DFT results

When Zr₃TcHg₂ [#123] is calculated with r2SCAN, the mean atomic volume is 20.3 Å³/atom.
When Fr₂CoSiO₄ [#36] is calculated with r²SCAN+U, the mean atomic volume is 19.6 Å³/atom.
We ran r2SCAN on LiAuF4 [C2/c] and found that its mean atomic volume is 12.8 Å³/atom. As measured, it has a volume of 12.22 Å³/atom (diffraction).
We ran r2SCAN on ZrPtSi [#62] and found that its mean atomic volume is 16.4 Å³/atom. Experiment gives it a volume of 16.17 Å³/atom (295 K, diffraction).
When LiWCl6 [P1] is calculated with r²SCAN+U+rVV10, the mean atomic volume is 23.4 Å³/atom. When LiWCl6 (R3) is measured, the volume is 24.23 Å³/atom (293 K, diffraction).
We ran r²SCAN+rVV10 on Sr₂ScInSe₅ [#36] and found that its mean atomic volume is 26.4 Å³/atom.
When ZrTaSe4 [P2/m] is calculated with r²SCAN+rVV10, the mean atomic volume is 23.6 Å³/atom.
When NaAtBr2 [R-3m] is calculated with r²SCAN+rVV10, the mean atomic volume is 36.3 Å³/atom.
We ran r2SCAN on K₂GeTe₃O₁₂ [#166] and found that its mean atomic volume is 13.8 Å³/atom.
When C₁₈H₂₀N₂NiO₄ [#2] is calculated with r²SCAN+rVV10, the mean atomic volume is 8.6 Å³/atom. When it is measured, the volume is 8.85 Å³/atom (100 K, diffraction).
We ran r²SCAN+rVV10 on SnSiSe₄ [#112] and found that its mean atomic volume is 27.7 Å³/atom.
When Ba₂PuSbO₆ [#12] is calculated with r²SCAN+U, the mean atomic volume is 15.8 Å³/atom.
When Ho₅V₂O₁₂ [#2] is calculated with r²SCAN+U, the mean atomic volume is 12.5 Å³/atom.
When CaLaNi6Pd2B2 [P6/mmm] is calculated with r2SCAN, the mean atomic volume is 13.4 Å³/atom.
When BaPt5Si12 [C2/m] is calculated with r2SCAN, the mean atomic volume is 17.0 Å³/atom.
When Mg₃RhIn₃Ge₂ [#189] is calculated with r2SCAN, the mean atomic volume is 20.2 Å³/atom.
When Y6Si2TeSe3 [C2/m] is calculated with r²SCAN+rVV10, the mean atomic volume is 25.2 Å³/atom.
When Nb4RuPt3 [Pmmm] is calculated with r2SCAN, the mean atomic volume is 16.0 Å³/atom.
When EuYbInS₄ [#62] is calculated with r²SCAN+rVV10, the mean atomic volume is 26.4 Å³/atom.
We ran r²SCAN+rVV10 on Rb₂Pm₂US₆ [#12] and found that its mean atomic volume is 30.7 Å³/atom.
We ran r2SCAN on Ce₂Ir₃Be [#166] and found that its mean atomic volume is 17.0 Å³/atom.
We ran r2SCAN on Mg₅Hg₃ [#193] and found that its mean atomic volume is 21.6 Å³/atom. Experimentally, it has a volume of 21.90 Å³/atom (diffraction).
We ran r2SCAN on CaMg₄Ga₂ [#136] and found that its mean atomic volume is 22.5 Å³/atom.
When Y2Ir3Ga9 [Cmcm] is calculated with r2SCAN, the mean atomic volume is 16.5 Å³/atom.
We ran r²SCAN+U+rVV10 on PbInTiI₆ [#1] and found that its mean atomic volume is 39.7 Å³/atom.
When Ti₃NTe [#63] is calculated with r2SCAN, the mean atomic volume is 15.0 Å³/atom.
We ran r2SCAN on AgCuS4 [P2/c] and found that its mean atomic volume is 19.4 Å³/atom.
We ran r2SCAN on Na₂Cu₂PoO₆ [#12] and found that its mean atomic volume is 13.1 Å³/atom.
When Sc3SbO7 [Cmcm] is calculated with r2SCAN, the mean atomic volume is 11.4 Å³/atom.
We ran r2SCAN on ZrTi₇N₈ [#225] and found that its mean atomic volume is 9.8 Å³/atom.
We ran r2SCAN on Ti4C2SbAs [P-6m2] and found that its mean atomic volume is 14.1 Å³/atom.
When TiAsS [#71] is calculated with r2SCAN, the mean atomic volume is 16.8 Å³/atom.